DFT results

HISS predicts that TiOBr (Pmmn) (on the r2SCAN+U+rVV10 structure) has a theoretical lowest direct bandgap of 3.65 eV. In the lab, it shows a band gap of 1.65 eV. MS2 predicts that B2 CoAl (remark: in its own antiferromagnetic order) has a total magnetic moment per atom of 0.00 Bohr magnetons per atom. BEEF-vdW gives AuCu3-type YPd3 a volume of 18.0 Å³ per atom. When it is measured, the volume is 16.89 Å³/atom (diffraction). r2SCAN0 predicts that scheelite SrWO4 has a ΔHf of -2.83 eV per atom. In experiments on SrWO4 (I41/a), the formation enthalpy is -1639 kJ/mol, or -2.832 eV/atom (298 K, Barin's thermochemical tables). optB88-vdW gives RbPSe6 (Pca21) an a of 11.977 Å, a b-axis lattice constant of 6.828 Å and a cell length c of 11.345 Å. Measurements on it find a = 11.776, b = 6.858, c = 11.46 Å (293 K, diffraction, on the paper's own axes). PET-OMATPES (a learned potential that was trained on r2SCAN), at its own relaxed structure and not DFT's predicts that InCl3 (C2/m) has a volume of 28.1 Å³ per atom. evGW0 predicts that Na3As-type Na3Sb (on the r2SCAN+rVV10 structure) has a theoretical band-gap energy of 1.60 eV. Experimentally, it has a band gap of 1.1 eV (hexagonal, Na3As type, n-type). vdW-DF3-opt2 gives hexagonal WC (P-6m2) a longitudinal sound speed cl of 7.07 km s⁻¹, a transverse sound velocity of 4.29 km s⁻¹ and a Debye temperature TD of 644 K. In experiments on it, the longitudinal speed of sound is 7.18 km/s (ceramic, 98.5% dense, sound velocity measurement), the transverse speed of sound is 3980 m/s and the Debye temperature is 617 K (from elastic constants, per gram-atom of alloy). r2SCAN-L gives RhGa3 (P42/mnm) an a of 6.540 Å and a cell length c of 6.733 Å. When it is measured, a = 6.481, c = 6.527 Å (powder XRD). PBE+D3 predicts that YbFe2O4 (R-3m) (remark: D3 may have made this false) has a theoretical band-gap energy of 0.00 eV. As measured, YbFe2O4 (R-3m) has an optical gap of 0.1 eV (approximate, linear extrapolation of absorption coefficient, ~50 nm film on YSZ (111), optical absorption edge extrapolation). G0W0 from HSE06 predicts that Ba2ZrS4 (I4/mmm) (on the r2SCAN+rVV10 structure) has a theoretical lowest direct bandgap of 2.10 eV. OFR2 gives L12 NbRh3 a ΔHf of -0.55 eV per atom. PBE+D3 gives NbIr (P4/mmm) an effective isotropic shear modulus μ of 118 GPa, an orientation-averaged Young's modulus of 311 GPa, an isotropic Poisson's ratio of 0.315, a single-crystal elastic constant C11 of 472 GPa, a single-crystal elastic constant C12 of 141 GPa and a single-crystal elastic constant C13 of 206 GPa. In experiments on it, the Young's modulus is 268 GPa (L1_0). revTPSS predicts that BiTeI (P3m1) (remark: without LO-TO splitting) has a maximum zone-center phonon frequency (no LO-TO splitting) of 150 cm^-1. Measurements on it find a highest zone-centre phonon of 150 cm⁻¹ (trigonal layered ambient-pressure phase, single crystal, polarised Raman spectroscopy). MS2 gives Cr2SiO4 (Fddd) (remark: in its own antiferromagnetic order) a total magnetic moment per atom of 0.00 Bohr magnetons per atom. HSE06 predicts that Ca2Ge (Pnma) has a ΔHf of -0.65 eV per atom.